First-principles data

berndtite (SnS2) (space group P-3m1), two-dimensional structure, layer number N = 1 | PBE+D3(BJ) | cleavage energy 0.32 J m⁻²
NbYO4 (space group P21) | PBEsol | volume 11.8 Å³ per atom; vs measured: NbYO4 (C2/c): volume 12.22 Å³/atom (diffraction)
Ga5P2As3 (space group Imm2) | rSCAN | computed bandgap energy 1.41 eV; vs measured: GaAs0.6P0.4 (alloy, F-43m): band gap 1.91 eV (300 K)
WSiC2 (space group Pmn21), (010) surface plane, 19.9 Å thin film | PBEsol (remark: doubtful: the cells may differ in a second way, such as a distortion that only some of them made, so their differences needn't come from the stated change) | γ_surf 2.98 J m⁻²
C54-TiSi2 | PBEsol (remark: doubtful: it includes the strain energy of another functional's geometry) | E_f -0.67 eV atom⁻¹; vs measured: formation enthalpy -171 kJ/mol (solute-solvent drop calorimetry)
HfCo2Si2 (space group I4/mmm), (100) surface plane, 3.7 Å thin film | WC (remark: doubtful: it includes the strain energy of another functional's geometry) | γ_surf 2.69 J m⁻²
Bi3SbTe6 (space group Pm) | SevenNet-0+D3(BJ) (machine-learned potential) | E_f -0.23 eV atom⁻¹
NbTi2N3 (space group I4/mmm) | LDA | volume 9.7 Å³ per atom
SnCuMg6 (space group Amm2) | LDA | N(E) within ~0.4 eV of EF 0.349 states/eV per atom
B2 AlRu (space group Pm-3m), (110) surface plane, 4.2 Å thin film | PBEsol | average distance from each atom to its closest neighbor 2.566 Å | z_max − z_min of the slab's atomic positions 2.149 Å | minimum atomic pair distance r_min 2.566 Å
zinc-blende AlAs (space group F-43m), (110) surface, 8.1 Å film | r2SCAN+rVV10 (remark: doubtful: it includes the strain energy of another functional's geometry) | γ_surf 0.96 J m⁻²
CrLi2F6 (space group P42/mnm), Fe(Cr) center, 1/4 substitution | PBEsol | unit-cell edge length a 4.575 Å | c lattice constant 8.878 Å | average distance from the impurity site to the 6 nearest atoms 1.870 Å | per-atom volume change ΔV/V0 0.313 %
C15 Zn2Hf (space group Fd-3m), Ta(Hf) center, 25% Ta doping | LDA | N(E) within ~0.4 eV of EF 0.877 states/eV per atom
SnPtS4 (space group Imma), (110) surface, 7.6 Å film | PBE (remark: doubtful: it includes the strain energy of another functional's geometry) | γ_surf 0.55 J m⁻²
NbNaSe2 (space group P63/mmc), (11-20) surface plane, 7.0 Å thin film | PBEsol | electron affinity 3.47 eV
Sb2SeTe2 (space group R3m), two-dimensional structure, 2 layers thick | HSE06@PBE (remark: doubtful) | IP 4.50 eV
GaInAl2O6 (space group R3) | PBEsol | elastic stiffness coefficient c33 321.1 GPa | elastic stiffness coefficient c44 98.29 GPa | frequency of the highest optical mode at Γ in the computed cell 689.8 cm-1 | energy of mixing ΔE_mix (reference states: In3GaO6 and Al3GaO6, both in space group R3) 29.90 meV atom⁻¹ | νH 0.275 | aggregate compressional wave velocity VP 7.833 km s⁻¹
PbTiBa2O6 (space group P4mm) | r²SCAN (remark: doubtful) | orientationally averaged effective hole mass (harmonic average) 1.220 m₀
ReO3 (space group P6322), Nb substituting for Re, under +1.5% of biaxial strain in the (0001) plane, 16.7% Nb | PBE | N(E) within ~0.4 eV of EF 0.252 states/eV per atom
ZnMgSSe (space group P3m1), (11-20) surface plane, 12.1 Å thin film | LDA | computed bandgap energy 2.13 eV
pyrochlore La2Ti2O7 (space group Fd-3m), V substituting for Ti, 1 in 8 | PBEsol | computed maximum gap around the Fermi energy 2.097 eV | computed E_gap (HOMO-LUMO) 0.000 eV; vs measured: undoped La2Ti2O7 (monoclinic perovskite, P21): band gap 3.8 eV
TiZrC2 (space group P4/mmm), (110) surface plane, 4.5 Å thin film | LDA (remark: doubtful: it includes the strain energy of another functional's geometry) | γ_surf 1.93 J m⁻²
PbCsBr3 (space group I4/mcm), neutral v(Pb) center, 30-atom supercell, referenced to the pure elements | PBE (remark: doubtful: it includes the strain energy of another functional's geometry) | formation energy 2.65 eV
Zn2HgS2Se (space group Imm2), (100) surface plane, 7.9 Å thin film | PBEsol | electron affinity 4.21 eV
Pr (space group P63/mmc) | LDA | magnetic moment per atom 1.82 μB/atom
Hg4S2SeTe (space group Cm) | Stillinger-Weber (force field) (remark: without LO-TO splitting) | maximum zone-center phonon frequency (no LO-TO splitting) 334 cm-1
FeNi, (101)-oriented film, parent-cubic {111} orientation, with a thickness of about 10 Å | PBE | magnetic moment per atom 1.64 μB/atom
SiGe2N4 (space group P21/m), (010) surface plane, 7.6 Å thin film | r²SCAN | γ_surf 2.49 J m⁻²
pyrite-type ZnSe2 (space group Pa-3), As(Se) center, 1/16 substitution | PBEsol | unit-cell edge length a 6.227 Å | average distance from the impurity site to the 4 nearest atoms 2.487 Å | per-atom volume change ΔV/V0 -0.307 %
CdMgTe2 (space group P-4m2) | PBEsol | unit-cell edge length a 4.581 Å | c lattice constant 6.441 Å
Ga2O3 (space group P-1), neutral H(i) center, 30 atoms/cell | PBE+D3(BJ) | computed maximum gap around the Fermi energy 1.843 eV | computed E_gap (HOMO-LUMO) 0.000 eV; vs measured: undoped Ga2O3 (C2/m): band gap 4.9 eV (direct)
Pd2Si (space group P-62m), (10-10) surface plane, 22.2 Å thin film | LDA | vacuum work function 5.06 eV; vs measured: Pd2Si (P-62m): work function 5.1 eV